Relaxed structures from a DFT study of As on O's site in BaTiO3 (R3m)

They can include metastable forms and reference structures, such as a clean host or a free molecule. Learned potentials proposed many of the starting structures, and made any amorphous part.

A periodic cell (AsBa12O35Ti12, charge +5), relaxed in r2SCAN with forces of up to 0.29 eV/Å left:
60
Lattice="-5.6797 6.5584 -4.6628 2.8399 8.198 4.6628 5.6797 6.5584 -4.6628" pbc="T T T"
O 1.342 12.324 -7.088
O -2.829 9.774 -6.905
O 2.808 9.779 -6.943
O -1.426 12.3 -6.893
O 0.027 14.75 -6.904
Ti -0.14 13.117 -5.823
Ba 2.561 11.59 -5.056
O 1.343 9.025 -4.653
O -2.833 6.517 -4.626
Ba 0.008 6.556 -4.643
O -4.276 8.992 -4.642
O -1.412 9.013 -4.59
Ba -2.846 11.478 -4.643
O -0.046 11.476 -4.615
O -1.422 13.955 -4.616
O 1.448 13.959 -4.601
Ba 0.051 16.393 -4.603
O 2.865 16.386 -4.619
O 2.796 6.54 -4.494
O 4.086 9.456 -4.031
Ti -0.061 9.755 -3.674
Ti 2.868 14.784 -3.674
Ti 6.016 9.653 -3.388
As 3.952 10.939 -2.816
O 2.111 10.594 -2.397
O 3.266 12.68 -2.438
Ba 0.076 13.089 -2.37
Ba 2.792 18.018 -2.382
O -1.412 5.757 -2.289
Ba -2.771 8.174 -2.337
O 0.016 8.196 -2.277
O -4.179 10.623 -2.267
O -2.762 13.097 -2.267
O -1.371 15.544 -2.268
O 1.455 15.509 -2.268
O 4.27 15.538 -2.28
Ba 2.736 8.033 -2.244
O -1.335 10.68 -2.24
Ba 5.857 13.263 -2.21
Ba -0.062 3.299 -2.139
O 1.314 5.694 -2.079
Ti 0.026 16.333 -1.324
Ti 5.53 16.396 -1.277
Ti -0.082 6.617 -1.242
Ti -2.681 11.469 -1.229
Ti 2.769 11.497 -0.694
O -1.439 7.446 -0.007
Ba 0.012 9.806 0.043
O -1.423 12.293 0.024
O 1.359 12.306 0.029
Ba 8.473 14.739 0.008
O 7.031 12.33 0.104
O 1.463 7.431 0.172
O 2.853 9.864 0.172
O 4.214 12.301 0.172
O -0.375 4.943 0.539
Ti 5.719 13.11 1.145
Ti -0.138 13.219 1.084
Ti 2.857 8.137 1.194
O 1.414 9.1 2.545

A periodic cell (AsBa12O35Ti12, charge +7), relaxed in r2SCAN with forces of up to 0.31 eV/Å left:
60
Lattice="-5.6797 6.5584 -4.6628 2.8399 8.198 4.6628 5.6797 6.5584 -4.6628" pbc="T T T"
O 1.401 12.256 -7.152
O -2.804 9.758 -6.888
O -1.428 12.246 -6.87
O 0.037 14.667 -6.911
Ti 2.736 8.314 -5.852
Ti -0.183 13.085 -5.739
Ba 2.47 11.495 -5.1
O 2.82 16.4 -4.688
Ba 0.085 6.547 -4.642
O -1.431 8.97 -4.604
O 1.384 9.046 -4.623
O -0.063 11.442 -4.58
O -1.392 13.903 -4.638
O 1.488 13.92 -4.564
O 1.448 18.831 -4.595
O 2.841 6.455 -4.467
O 4.237 8.938 -4.532
O -4.249 9.08 -4.535
Ba 0.063 16.297 -4.489
Ti 2.905 14.808 -3.665
Ti -0.175 9.74 -3.643
Ti -2.796 5.11 -3.509
Ti 5.656 9.386 -3.541
As 4.151 11.557 -2.958
O 2.762 10.634 -2.499
Ba 2.823 17.998 -2.352
O -1.446 5.792 -2.348
Ba 2.782 8.052 -2.284
Ba -2.832 8.17 -2.31
O 0.054 8.254 -2.28
O -1.412 10.622 -2.278
O -2.776 13.029 -2.273
O 3.391 12.977 -2.343
Ba 0.075 13.107 -2.345
O -1.352 15.513 -2.272
O 4.342 15.616 -2.27
O 1.488 15.513 -2.246
Ba 0.007 3.305 -2.137
O 1.294 5.72 -2.087
O 5.402 10.778 -2.089
Ba 6.002 13.455 -2.087
Ti 0.063 16.317 -1.293
Ti 0.006 6.708 -1.213
Ti -2.548 11.547 -1.041
Ti 2.887 11.456 -0.629
Ba 2.792 4.925 0.037
O -1.429 7.482 -0.006
O -1.324 12.25 0.008
O 1.426 12.268 -0.027
Ba -2.789 14.678 0.025
O 0.037 14.732 0.006
O 1.433 7.382 0.12
Ba 0.037 9.811 0.098
O 2.876 9.802 0.106
O 4.277 12.246 0.201
O -0.573 4.978 0.264
Ti 5.815 13.073 1.181
Ti 2.826 8.19 1.266
O 1.573 9.062 2.399
O 0.055 11.408 2.375

A periodic cell (AsBa12O35Ti12, charge +6, atomic moments summing to 0.9 μB), relaxed in r2SCAN with forces of up to 0.21 eV/Å left:
60
Lattice="-5.6797 6.5584 -4.6628 2.8399 8.198 4.6628 5.6797 6.5584 -4.6628" pbc="T T T"
O 1.417 12.3 -7.2
O -2.766 9.766 -6.869
O -1.392 12.297 -6.907
O 0.056 14.776 -6.883
Ti -0.139 13.163 -5.784
Ba 2.464 11.361 -5.263
O 1.406 8.988 -4.651
O 2.864 16.375 -4.696
Ba -5.629 6.542 -4.633
Ba 0.103 6.56 -4.616
O -1.401 8.969 -4.593
O -0.036 11.415 -4.615
Ba -2.83 11.481 -4.646
O -1.353 13.908 -4.631
O 1.516 13.884 -4.581
O 4.265 13.933 -4.618
O 1.476 18.816 -4.618
O 2.875 6.47 -4.522
O 4.229 8.99 -4.538
O -4.271 9.098 -4.495
Ba 0.104 16.328 -4.504
Ti 2.923 14.767 -3.658
Ti -2.75 5.113 -3.558
Ti 5.606 9.572 -3.568
Ti -0.12 9.746 -3.642
Ti 2.963 4.923 -3.491
As 3.733 11.652 -3.008
O -1.42 5.744 -2.359
O 2.192 10.852 -2.409
Ba 0.162 13.061 -2.354
Ba 2.84 17.992 -2.369
Ba -2.796 8.165 -2.316
O 0.069 8.22 -2.251
Ba 2.817 8.169 -2.276
O -1.383 10.626 -2.286
O -2.751 13.016 -2.282
O -1.341 15.516 -2.272
O 1.491 15.54 -2.256
O 4.353 15.559 -2.31
O 3.249 13.102 -2.157
Ba 5.987 13.293 -2.163
Ba 0.029 3.308 -2.123
O 1.38 5.736 -2.138
O 4.734 10.714 -1.972
Ti 0.099 16.335 -1.287
Ti 0.097 6.657 -1.158
Ti 5.6 16.392 -1.233
Ti -2.524 11.552 -1.04
Ti 2.905 11.436 -0.596
O -1.294 12.256 -0.002
O 0.077 14.734 -0.016
O 1.458 7.371 0.092
Ba 0.068 9.791 0.056
O 1.456 12.255 0.055
O 2.892 9.789 0.155
O 4.3 12.267 0.274
O -0.167 4.916 0.35
Ti 2.878 8.178 1.304
O 0.076 11.3 2.324
O 1.562 8.982 2.408

A periodic cell (AsBa12O35Ti12, charge +5), relaxed in r2SCAN with forces of up to 0.18 eV/Å left:
60
Lattice="-5.6797 6.5584 -4.6628 2.8399 8.198 4.6628 5.6797 6.5584 -4.6628" pbc="T T T"
Ba 0.017 13.102 -9.271
O 1.423 12.358 -7.199
O -2.761 9.781 -6.878
O -1.383 12.317 -6.939
O 0.08 14.854 -6.908
Ti -0.119 13.123 -5.764
Ba 2.462 11.264 -5.309
O 1.599 18.689 -4.773
O 1.424 8.951 -4.7
O -0.014 11.502 -4.69
O 2.93 16.326 -4.685
O 2.887 6.461 -4.553
Ba 0.071 6.589 -4.561
O -1.403 8.977 -4.615
Ba -2.785 11.467 -4.621
O -1.343 13.936 -4.647
O 1.556 13.888 -4.557
O -4.243 9.049 -4.515
O 4.252 9.014 -4.549
Ba 0.099 16.361 -4.542
Ti -2.758 5.136 -3.558
Ti 5.621 9.625 -3.587
Ti 2.898 14.802 -3.609
Ti -0.13 9.696 -3.547
Ti 2.784 5.032 -3.34
As 3.524 11.757 -2.982
O -1.412 5.728 -2.355
Ba 0.155 13.066 -2.352
Ba 2.819 18.02 -2.379
Ba -2.782 8.143 -2.287
Ba 2.81 8.215 -2.255
O 0.088 8.313 -2.33
O -1.366 10.624 -2.339
O 2.042 10.873 -2.339
O -2.722 13.029 -2.319
O -1.347 15.526 -2.273
O 4.339 15.505 -2.319
O 1.494 15.568 -2.28
O 1.481 5.727 -2.236
Ba 0.011 3.274 -2.128
O 4.647 10.751 -2.053
Ba 5.957 13.222 -2.14
O 3.126 13.138 -1.987
Ti 0.099 16.376 -1.261
Ti 5.572 16.341 -1.226
Ti -2.538 11.591 -1.015
Ti 0.059 6.499 -0.91
Ti 2.882 11.447 -0.569
Ba 0.071 9.774 0.046
O -1.269 12.274 0.01
O 0.093 14.736 -0.038
O 0.087 4.927 0.136
O -1.35 7.344 0.056
O 1.442 7.337 0.051
O 1.447 12.245 0.123
O 2.891 9.779 0.155
O 4.324 12.234 0.276
Ti 2.92 8.178 1.34
O 0.085 11.226 2.303
O 1.566 8.93 2.399

A periodic cell (AsBa26O77Ti26, charge +7), relaxed in r2SCAN with forces of up to 0.10 eV/Å left:
130
Lattice="-2.8399 11.4772 -4.6628 -8.5196 -1.6396 -9.3255 -5.6797 6.5584 9.3255" pbc="T T T"
O -9.987 9.037 -11.509
Ti -11.367 9.761 -10.5
O -10.004 5.864 -9.276
Ba -8.496 8.269 -9.275
O -11.401 8.244 -9.221
O -12.838 10.711 -9.207
O -9.935 10.69 -9.204
O -7.143 10.717 -9.215
O -14.258 13.148 -9.178
O -9.156 3.358 -9.004
Ti -11.345 6.665 -8.276
Ti -8.576 1.252 -8.219
Ti -8.537 11.486 -8.231
As -10.125 3.407 -7.578
O -10.861 4.824 -6.956
Ba -5.705 9.871 -6.966
O -8.487 -0.005 -6.906
O -5.691 4.838 -6.871
O -12.779 7.342 -6.859
O -9.918 7.475 -6.883
Ba -11.386 9.863 -6.932
O -8.555 9.909 -6.883
O -12.815 12.329 -6.861
Ba -8.203 5.332 -6.765
O -7.107 7.562 -6.846
O -10.009 12.338 -6.834
O -8.894 2.62 -6.707
Ti -8.553 8.364 -5.873
Ti -11.427 13.116 -5.859
Ti -5.483 3.411 -5.639
Ti -11.386 3.31 -5.243
Ba -2.884 11.375 -4.659
O -5.771 1.674 -4.617
O -7.144 4.121 -4.564
O -4.251 4.12 -4.565
Ba -11.353 6.645 -4.597
Ba -5.669 6.658 -4.615
O -4.343 9.056 -4.558
Ba -14.195 11.504 -4.614
Ba -8.583 11.494 -4.619
O -5.731 11.471 -4.567
O -8.553 6.546 -4.477
O -12.787 9.055 -4.533
O -10.001 9.09 -4.542
O -7.147 9.081 -4.537
O -11.432 11.481 -4.498
O -10.015 13.933 -4.543
O -15.641 13.963 -4.539
O -12.852 13.989 -4.518
Ba -8.517 1.569 -4.417
O -9.98 4.102 -4.449
Ti -2.708 5.027 -3.582
Ti -5.74 9.869 -3.588
Ti -11.408 9.859 -3.54
Ti -14.224 14.799 -3.531
Ti -8.458 5.01 -3.428
O -2.872 3.205 -2.278
Ba -5.775 3.288 -2.308
O -4.479 5.848 -2.335
O -1.515 5.783 -2.302
Ba -14.241 8.235 -2.313
Ba -2.901 8.229 -2.346
Ba -8.589 8.273 -2.298
Ba -11.408 13.128 -2.271
O -4.293 0.854 -2.248
O -8.556 3.271 -2.178
O -12.788 5.78 -2.202
O -9.997 5.771 -2.201
O -7.178 5.773 -2.209
O -11.387 8.204 -2.212
O -5.765 8.241 -2.216
O -9.957 10.741 -2.187
O -7.175 10.708 -2.205
O -4.235 10.703 -2.208
Ba -5.742 12.984 -2.246
O -14.23 13.141 -2.218
O -8.491 13.195 -2.214
O -12.741 15.621 -2.203
Ba -11.384 3.307 -2.117
O -12.936 10.657 -2.094
Ti -3.006 1.658 -1.199
Ti -11.369 6.582 -1.247
Ti -5.807 6.705 -1.223
Ti -8.546 11.502 -1.217
Ti -14.215 11.669 -1.17
Ba -3.264 4.929 -0.454
Ba -5.735 9.847 0.036
Ba -11.341 9.921 0.028
O -1.459 2.402 0.127
O -4.325 2.474 0.068
Ba -8.574 4.963 0.051
O -9.943 7.419 0.126
O -7.148 7.418 0.089
O -4.252 7.419 0.13
O -12.782 7.548 0.146
O -8.565 9.846 0.127
O -12.845 12.315 0.12
O -7.103 12.339 0.136
O -9.988 12.358 0.108
O -11.367 14.754 0.104
Ba -8.567 14.753 0.089
O -11.425 4.932 0.153
O -5.753 4.859 0.191
Ti -5.88 3.201 1.073
Ti -8.598 8.237 1.111
Ti -11.281 13.212 1.12
Ti -5.699 12.976 1.222
O -3.003 4.132 2.182
Ba -5.734 6.6 2.335
Ba -8.515 11.488 2.343
Ba -11.311 6.528 2.393
O -8.499 6.539 2.448
O -10.057 9.013 2.444
O -5.676 11.474 2.416
O -9.95 13.954 2.396
O -8.525 16.387 2.417
O -7.044 4.112 2.47
O -7.07 9.046 2.453
O -7.149 13.966 2.457
Ti -8.5 4.949 3.439
Ti -8.501 14.764 3.437
Ti -5.674 9.762 3.467
O -4.318 5.774 4.674
Ba -8.527 8.208 4.691
O -7.134 10.707 4.736
O -8.555 13.122 4.714
O -7.08 5.781 4.782
O -5.696 8.22 4.777
Ti -5.845 6.644 5.903
O -7.119 7.377 7.076

A periodic cell (AsBa26O77Ti26, charge +6, atomic moments summing to 0.9 μB), relaxed in r2SCAN with forces of up to 0.15 eV/Å left:
130
Lattice="-2.8399 11.4772 -4.6628 -8.5196 -1.6396 -9.3255 -5.6797 6.5584 9.3255" pbc="T T T"
O -9.979 9.066 -11.526
Ti -11.365 9.834 -10.538
Ba -8.505 8.237 -9.295
O -10.002 5.741 -9.215
O -11.375 8.203 -9.246
O -12.817 10.704 -9.213
O -9.931 10.684 -9.216
O -7.131 10.693 -9.233
O -14.241 13.126 -9.143
O -8.718 3.304 -8.965
Ti -8.625 1.42 -8.268
Ti -11.36 6.635 -8.276
Ti -8.525 11.452 -8.24
As -10.542 3.502 -7.634
Ba -11.369 9.847 -6.952
Ba -5.694 9.832 -6.979
O -8.486 0.084 -6.895
O -5.698 4.811 -6.885
O -12.778 7.35 -6.883
O -9.903 7.458 -6.898
O -7.109 7.485 -6.872
O -8.536 9.87 -6.904
O -12.787 12.318 -6.867
O -9.988 12.323 -6.857
O -11.016 4.933 -6.75
Ba -8.268 5.194 -6.835
O -9.514 2.551 -6.632
Ti -8.541 8.295 -5.899
Ti -11.397 13.101 -5.867
Ti -5.459 3.393 -5.657
Ti -11.378 3.291 -5.211
O -5.751 1.654 -4.639
O -7.141 4.091 -4.594
O -4.229 4.116 -4.592
Ba -11.353 6.636 -4.592
Ba -5.671 6.646 -4.644
O -9.984 9.064 -4.55
O -4.318 9.051 -4.552
Ba -2.86 11.421 -4.642
Ba -14.167 11.502 -4.614
Ba -8.563 11.473 -4.639
O -5.705 11.477 -4.588
Ba -8.502 1.589 -4.463
O -8.541 6.531 -4.516
O -12.767 9.045 -4.544
O -7.109 9.072 -4.549
O -11.398 11.469 -4.516
O -9.975 13.926 -4.545
O -15.626 13.959 -4.529
O -12.838 13.967 -4.509
O -9.969 4.104 -4.373
Ti -2.677 5.019 -3.644
Ti -11.384 9.849 -3.557
Ti -5.714 9.867 -3.589
Ti -8.465 5.003 -3.457
Ti -14.21 14.783 -3.52
O -2.854 3.127 -2.364
O -4.459 5.86 -2.39
O -4.282 0.806 -2.273
Ba -5.776 3.255 -2.342
O -1.484 5.732 -2.336
Ba -14.214 8.227 -2.325
Ba -2.867 8.226 -2.333
Ba -8.566 8.263 -2.313
Ba -11.388 13.119 -2.287
Ba -5.724 13.087 -2.265
O -8.527 3.257 -2.167
O -12.776 5.784 -2.19
O -9.977 5.782 -2.196
O -7.159 5.77 -2.235
O -11.375 8.201 -2.208
O -5.744 8.242 -2.213
O -9.927 10.727 -2.203
O -7.138 10.725 -2.22
O -4.226 10.74 -2.225
O -14.243 13.103 -2.182
O -8.477 13.18 -2.223
O -12.732 15.602 -2.211
Ba -11.37 3.298 -2.099
O -12.887 10.657 -2.133
Ti -2.977 1.588 -1.243
Ti -11.359 6.585 -1.239
Ti -5.789 6.682 -1.23
Ti -8.521 11.511 -1.241
Ti -14.168 11.59 -1.132
Ba -3.247 4.813 -0.609
O -4.318 2.446 0.026
Ba -8.556 4.945 0.038
Ba -11.33 9.898 0.015
Ba -5.707 9.857 0.017
O -1.482 2.466 0.097
O -5.745 4.853 0.111
O -9.93 7.411 0.122
O -7.129 7.4 0.086
O -4.24 7.378 0.114
O -8.533 9.824 0.113
O -12.807 12.317 0.102
O -9.972 12.345 0.106
O -7.082 12.337 0.125
O -11.349 14.739 0.097
Ba -8.55 14.747 0.069
O -11.397 4.913 0.152
O -12.81 7.515 0.153
Ti -5.823 3.217 1.052
Ti -8.565 8.222 1.094
Ti -11.286 13.193 1.113
Ti -5.679 12.981 1.211
O -3.55 4.323 2.278
Ba -5.666 6.55 2.338
Ba -8.499 11.486 2.31
O -7.03 4.11 2.445
Ba -11.319 6.527 2.366
O -8.484 6.517 2.436
O -10.035 9.004 2.431
O -7.056 9.03 2.433
O -5.663 11.469 2.408
O -9.938 13.943 2.395
O -8.522 16.383 2.435
O -7.132 13.961 2.455
Ti -8.492 4.933 3.421
Ti -5.67 9.763 3.442
Ti -8.489 14.77 3.429
Ba -8.506 8.179 4.658
O -7.107 10.69 4.691
O -8.526 13.115 4.693
O -7.059 5.762 4.779
O -4.291 5.751 4.795
O -5.681 8.199 4.767
Ti -5.816 6.625 5.883
O -7.107 7.352 7.08

A periodic cell (AsBa12O35Ti12, charge +5), relaxed in r2SCAN with forces of up to 0.18 eV/Å left:
60
Lattice="-5.6797 6.5584 -4.6628 2.8399 8.198 4.6628 5.6797 6.5584 -4.6628" pbc="T T T"
O 1.344 12.286 -7.075
O 1.452 17.169 -6.959
O -2.809 9.735 -6.892
O -1.422 12.257 -6.896
O 0.013 14.717 -6.882
Ti -0.151 13.064 -5.795
Ba 2.592 11.516 -5.049
Ba 2.8 21.238 -4.669
O -4.243 8.965 -4.627
O -1.395 8.966 -4.613
O 1.378 9.008 -4.641
Ba -2.863 11.433 -4.648
O -0.045 11.444 -4.62
O -1.406 13.908 -4.634
O 1.487 13.904 -4.572
O 4.277 13.962 -4.636
Ba 0.061 16.339 -4.608
O 2.865 16.34 -4.632
O 2.788 6.442 -4.505
O 4.287 8.962 -4.458
O 5.058 11.376 -4.007
Ti -0.076 9.73 -3.693
Ti 2.895 14.771 -3.653
Ti 5.853 9.501 -3.484
As 3.971 11.114 -2.609
O 2.206 10.628 -2.452
Ba 0.054 13.058 -2.358
Ba 2.82 17.968 -2.385
O -1.392 5.772 -2.278
Ba 2.793 8.037 -2.309
Ba -2.817 8.148 -2.338
O 0.042 8.232 -2.302
O -1.359 10.636 -2.268
O 3.305 12.747 -2.263
O -2.761 13.061 -2.289
O -1.355 15.508 -2.291
O 1.47 15.471 -2.272
O 4.323 15.548 -2.261
O 5.687 17.952 -2.283
Ba 5.909 13.296 -2.206
Ba -0.032 3.277 -2.105
O 1.324 5.695 -2.073
Ti -0.068 6.676 -1.306
Ti -2.755 11.396 -1.282
Ti 0.028 16.287 -1.323
Ti 5.646 16.421 -1.224
Ti 2.749 11.483 -0.565
O -1.429 12.252 0.02
O 0 14.69 0.031
Ba 2.876 14.729 -0.011
O 1.466 7.38 0.136
Ba -0.016 9.792 0.06
O 1.325 12.286 0.077
O 7.033 12.27 0.093
O 2.834 9.813 0.155
O 4.195 12.234 0.261
Ti -0.183 13.19 1.082
Ti 2.83 8.11 1.198
Ti 5.749 13.065 1.167
O 1.468 9.031 2.451

A periodic cell (AsBa26O77Ti26, charge +5), relaxed in r2SCAN with forces of up to 0.13 eV/Å left:
130
Lattice="-2.8399 11.4772 -4.6628 -8.5196 -1.6396 -9.3255 -5.6797 6.5584 9.3255" pbc="T T T"
O -9.931 4.155 -11.544
O -9.966 9.053 -11.502
Ti -11.347 9.772 -10.492
O -9.958 5.843 -9.258
Ba -8.479 8.255 -9.281
O -11.374 8.221 -9.21
O -12.825 10.709 -9.194
O -9.931 10.682 -9.195
O -7.129 10.691 -9.206
O -14.255 13.15 -9.135
O -9.166 3.259 -8.649
Ti -11.313 6.632 -8.262
Ti -8.531 11.484 -8.219
Ti -8.365 1.362 -8.135
As -10.228 3.026 -7.235
Ba -5.708 9.849 -6.959
O -8.503 0.023 -6.855
O -7.132 2.471 -6.917
O -10.931 4.649 -6.927
O -5.651 4.879 -6.873
O -9.933 7.413 -6.881
O -7.126 7.483 -6.856
O -8.547 9.849 -6.868
Ba -11.373 9.851 -6.934
O -12.791 12.318 -6.86
O -9.996 12.322 -6.862
Ba -8.284 5.188 -6.849
O -12.779 7.331 -6.841
Ti -5.673 3.265 -5.899
Ti -8.543 8.288 -5.868
Ti -11.41 13.108 -5.882
Ti -11.48 3.327 -5.192
O -5.711 1.624 -4.551
O -4.27 4.103 -4.584
Ba -11.359 6.638 -4.6
Ba -5.678 6.59 -4.643
Ba -2.879 11.416 -4.626
Ba -14.225 11.471 -4.618
Ba -8.565 11.475 -4.627
Ba -8.49 1.623 -4.538
O -7.189 4.13 -4.538
O -8.564 6.533 -4.506
O -12.787 9.045 -4.521
O -7.128 9.048 -4.538
O -4.328 9.034 -4.544
O -9.999 9.059 -4.539
O -11.412 11.465 -4.504
O -5.706 11.451 -4.543
O -9.957 13.936 -4.54
O -15.617 13.968 -4.51
O -12.83 13.973 -4.518
O -10.018 4.095 -4.414
Ti -2.87 4.926 -3.646
Ti -5.728 9.841 -3.575
Ti -8.467 4.989 -3.454
Ti -11.407 9.852 -3.537
Ti -14.214 14.787 -3.533
Ba -2.892 8.21 -2.35
O -2.856 3.221 -2.254
Ba -5.734 3.282 -2.349
O -4.414 5.809 -2.327
Ba -14.252 8.239 -2.294
Ba -8.57 8.244 -2.301
Ba -5.711 12.987 -2.257
Ba -11.383 13.117 -2.285
O -4.247 0.839 -2.206
O -8.543 3.258 -2.179
O -12.771 5.751 -2.221
O -9.977 5.754 -2.195
O -7.156 5.767 -2.216
O -11.373 8.182 -2.213
O -5.736 8.205 -2.21
O -9.927 10.715 -2.198
O -7.144 10.685 -2.203
O -4.21 10.683 -2.191
O -14.204 13.143 -2.223
O -8.481 13.162 -2.213
O -12.708 15.608 -2.199
Ba -11.383 3.275 -2.09
O -12.876 10.651 -2.094
Ti -11.366 6.555 -1.258
Ti -2.962 1.674 -1.165
Ti -5.775 6.642 -1.232
Ti -8.535 11.486 -1.222
Ti -14.261 11.633 -1.244
Ba -3.128 4.982 -0.37
Ba -8.55 4.935 0.05
Ba -5.703 9.827 0.038
Ba -11.338 9.87 0.031
O -4.295 2.461 0.068
O -5.725 4.87 0.145
O -12.775 7.415 0.058
O -9.915 7.403 0.128
O -7.116 7.393 0.099
O -4.224 7.41 0.137
O -8.535 9.823 0.118
O -12.786 12.307 0.143
O -9.968 12.33 0.107
O -7.085 12.328 0.142
O -11.349 14.739 0.11
Ba -8.578 14.72 0.09
O -1.387 2.463 0.231
O -11.39 4.919 0.151
Ti -5.8 3.218 1.064
Ti -8.55 8.204 1.1
Ti -11.326 13.153 1.093
Ti -5.693 12.98 1.218
O -3.456 4.122 2.246
Ba -5.689 6.572 2.342
Ba -8.532 11.462 2.347
Ba -11.291 6.533 2.399
O -8.477 6.533 2.449
O -9.977 9.01 2.441
O -7.054 9.027 2.448
O -5.671 11.464 2.425
O -9.932 13.955 2.419
O -7.013 4.117 2.473
O -7.144 13.954 2.474
O -8.533 16.385 2.452
Ti -8.48 4.939 3.446
Ti -8.54 14.753 3.431
Ti -5.686 9.767 3.47
Ba -8.556 8.21 4.692
O -7.146 10.681 4.75
O -8.549 13.098 4.747
O -7.092 5.776 4.807
O -4.381 5.786 4.765
O -5.707 8.214 4.798
Ti -5.856 6.657 5.916
O -7.102 7.392 7.121

A periodic cell (AsBa12O35Ti12, charge +7), relaxed in HSE06 with forces of up to 0.11 eV/Å left:
60
Lattice="-5.6797 6.5584 -4.6628 2.8399 8.198 4.6628 5.6797 6.5584 -4.6628" pbc="T T T"
O 1.425 12.24 -7.172
O -2.791 9.75 -6.873
O 2.911 9.757 -6.919
O -1.433 12.244 -6.864
O 0.037 14.649 -6.911
Ti 2.744 8.323 -5.869
Ti -0.233 13.077 -5.765
Ba 2.448 11.507 -5.105
O -1.371 13.893 -4.652
O 2.823 16.407 -4.693
O -1.426 8.978 -4.595
O 1.38 9.051 -4.624
O -0.063 11.436 -4.586
O 1.435 18.835 -4.578
O 4.237 8.887 -4.52
O 1.533 13.935 -4.54
Ba 0.069 16.284 -4.496
O 2.821 6.405 -4.444
Ti -0.173 9.738 -3.683
Ti 2.913 14.823 -3.703
Ti -2.805 5.134 -3.529
Ti 5.624 9.365 -3.532
As 4.136 11.553 -2.943
O 2.765 10.649 -2.49
Ba 0.083 13.128 -2.368
Ba 2.833 17.992 -2.371
O -1.46 5.814 -2.346
Ba 2.752 8.034 -2.293
Ba -2.842 8.184 -2.327
O 0.047 8.246 -2.285
O -1.395 10.625 -2.279
O -2.77 13.006 -2.258
O 3.428 12.963 -2.317
O -1.319 15.519 -2.257
O 4.373 15.627 -2.255
O 1.489 15.532 -2.237
Ba 0.02 3.296 -2.115
O 5.383 10.78 -2.095
Ba 6.022 13.462 -2.093
O 1.241 5.735 -2.012
Ti -0.069 6.707 -1.277
Ti 0.079 16.321 -1.327
Ti -2.494 11.547 -1.074
Ti 2.884 11.462 -0.601
Ba 2.776 4.936 0.027
O -1.417 7.512 0.003
O -1.308 12.243 -0.008
O 1.436 12.265 -0.025
Ba -2.78 14.669 -0.001
O 0.045 14.725 0.016
Ba 2.933 14.751 -0.005
Ba 0.042 9.81 0.098
O 2.88 9.817 0.122
O 1.399 2.557 0.171
O 1.484 7.426 0.169
O 4.259 12.233 0.24
O -0.653 4.956 0.277
Ti 5.835 13.043 1.144
Ti 2.793 8.206 1.237
O 1.589 9.049 2.403

A periodic cell (AsBa12O35Ti12, charge +6, net moment 1 μB), relaxed in HSE06 with forces of up to 0.27 eV/Å left:
60
Lattice="-5.6797 6.5584 -4.6628 2.8399 8.198 4.6628 5.6797 6.5584 -4.6628" pbc="T T T"
O 1.449 12.283 -7.227
O -2.754 9.756 -6.859
O -1.393 12.297 -6.902
O 0.043 14.754 -6.875
Ti -0.187 13.177 -5.813
Ba 2.434 11.363 -5.26
O 2.86 16.387 -4.7
Ba -5.606 6.533 -4.642
Ba 0.115 6.549 -4.641
O -1.398 8.968 -4.589
O 1.386 8.994 -4.644
O -0.04 11.394 -4.612
O -1.34 13.898 -4.642
O 1.547 13.9 -4.573
O 4.273 13.984 -4.625
O 1.452 18.833 -4.594
O 2.864 6.437 -4.507
O 4.235 8.956 -4.52
Ba 0.094 16.321 -4.515
Ti -0.113 9.749 -3.698
Ti 2.934 14.771 -3.702
Ti -2.739 5.151 -3.574
Ti 5.581 9.559 -3.555
As 3.735 11.627 -3.008
O -1.432 5.764 -2.351
O 2.212 10.847 -2.382
Ba 0.176 13.071 -2.38
Ba 2.845 17.983 -2.392
Ba -2.806 8.174 -2.333
Ba 2.788 8.155 -2.286
O -1.383 10.628 -2.279
O -2.76 13.007 -2.267
O -1.325 15.518 -2.265
O 1.49 15.552 -2.262
O 4.377 15.573 -2.292
O 0.065 8.206 -2.239
O 3.296 13.082 -2.171
Ba 5.979 13.287 -2.168
Ba 0.043 3.315 -2.1
O 1.33 5.753 -2.075
O 4.73 10.706 -1.959
Ti 0.115 16.327 -1.335
Ti 5.614 16.397 -1.253
Ti 0.049 6.674 -1.212
Ti -2.46 11.55 -1.07
Ti 2.911 11.437 -0.574
Ba 2.839 4.932 0
O -1.273 12.251 -0.019
O 0.095 14.736 -0.017
O 1.491 7.401 0.135
Ba 0.073 9.794 0.066
O 1.478 12.253 0.062
O 1.378 2.581 0.212
O 2.89 9.803 0.18
O 4.287 12.258 0.304
O -0.255 4.912 0.406
Ti 5.834 13.096 1.122
Ti 2.829 8.176 1.282
O 1.567 8.967 2.425
O 0.091 11.287 2.36
